Calculated properties

According to BEEF-vdW, the ruthenium titanium tantalum oxide RuTiTaO6 (space group P4_2nm) ((001) plane strained biaxially by -0.5%) has a net spin moment of 0.11 μ_B/atom. At the BEEF-vdW level, Mn2IrCo2PdGa2 (space group P-4m2) shows a net spin moment of 1.14 μ_B/atom. According to GGA-PBEsol, Mn3NbZn8 intermetallic (space group P3m1) (constrained to the Ti3NbZn8 lattice) has a net spin moment of 0.67 μ_B/atom. At the optB86b-vdW level, cubic Laves phase Co2Sc (constrained to the UCo2 lattice) shows a net spin moment of 0.50 μ_B/atom. According to v2-sregTM, RuCo5Cu2 (space group P-6m2) (+3.38% shear strain between [11-20] and [0001]) has a net spin moment of 1.07 μ_B/atom. At the WC level, TaNi3 intermetallic (space group Pm-3m) (constrained to the TaRh3 lattice) shows a net spin moment of 0.00 μ_B/atom. At the r²SCAN-L level, Ni4Mn3Fe intermetallic (space group I4/mmm) shows a net spin moment of 2.06 μ_B/atom. At the BEEF-vdW level, CrS (space group P63/mmc) (+2.4% biaxial strain in the (0001) plane) shows a net spin moment of 0.00 μ_B/atom. At the r²SCAN level, MnNi2Co intermetallic (space group I4/mmm) shows a net spin moment of 1.58 μ_B/atom. At the HSE06+D3(BJ) level, VPtSe2Te2 (space group Cm) (spins up-up-down) shows a net spin moment of 0.06 μ_B/atom. At the r²SCAN level, NiAgPd2Au2 intermetallic (space group P3m1) (constrained to the NiAgPd2In2 lattice) shows a net spin moment of 0.16 μ_B/atom. At the HSE12s level, AuCu3-type Al3Pu (remark: not the ground state; doubtful) shows a net spin moment of 1.30 μ_B/atom. At the HSE level, Cu2MnTiS4 (space group Fmm2) (on the lattice of Cu2MnZrS4) shows a net spin moment of 0.00 μ_B/atom. According to r²SCAN, the yttrium cobalt arsenide YCo2As2 (space group I4/mmm) has a net spin moment of 0.35 μ_B/atom. At the HSE level, CoPtPd2 intermetallic (space group I-4m2) shows a net spin moment of 0.82 μ_B/atom. At the rSCAN level, Heusler SnCo2Zr (space group Fm-3m) shows a net spin moment of 0.50 μ_B/atom. In the lab, it shows a saturation moment per atom of 0.4525 μB. At the GGA-PBEsol level, the cobalt nickel vanadium sulfide Co4NiVS8 (space group R3m) ((0001) plane strained biaxially by +1%) shows a net spin moment of 0.06 μ_B/atom. At the LDA level, the iron nitride FeN (space group F-43m) (constrained to the ZnN lattice) shows a net spin moment of 0.00 μ_B/atom. According to GGA-PBEsol, Ni3Pd intermetallic (space group I4/mmm) has a net spin moment of 0.60 μ_B/atom. Experiment gives Ni0.75Pd0.25 (alloy, Fm-3m) a saturation moment per atom of 0.59 μB. At the r²SCAN level, Mn6ZnSn (space group P-6m2) (on the lattice of Mn6ZnGe) shows a net spin moment of 1.33 μ_B/atom. At the HISS level, IrPtNiGa (space group P4/nmm) (remark: doubtful: it relaxed to a cell whose proportions differ from the given one's by over 8%) shows a net spin moment of 0.41 μ_B/atom. At the HSE level, VPtGa intermetallic (space group Cmcm) shows a net spin moment of 0.00 μ_B/atom. According to PBEsol+SOC, NbCo2Si (space group Fm-3m) has a net spin moment of 0.42 μ_B/atom. At the GGA-PBEsol level, CrRh intermetallic (space group Pm-3m) shows a net spin moment of 1.50 μ_B/atom.